Computed values

NaInSe₂ (sodium indium selenide) (space group P-3m1) (-2% biaxial strain in the (0001) plane) was studied in r²SCAN, where its cell volume per atom equals 23 Å³ per atom. As measured, unstrained NaInSe2 (R-3m) has a volume of 23.79 Å³/atom (diffraction).
Within GGA-PBEsol, Tl₂GaAl₂N₅ (thallium gallium aluminum nitride) (space group I-4m2) is found to have a C44 of 93.63 GPa, a ν_VRH of 0.303, a vL (polycrystal) of 5.711 km s⁻¹, a vt (polycrystal) of 3.035 km s⁻¹ and a Debye temperature from elastic wave velocities of 428.7 K.
Within GGA-PBEsol, BaP₂B₂O₇ (space group R-3m) is found to have a direction-averaged n(0) of 1.868 and a ne − no of -0.071.
epsilon-Bi2O3 (space group Pccn) (+1.5% biaxial strain in the (100) plane) was studied in GGA-PBEsol (remark: without LO-TO splitting), where its ω_max(Γ) equals 581 1/cm.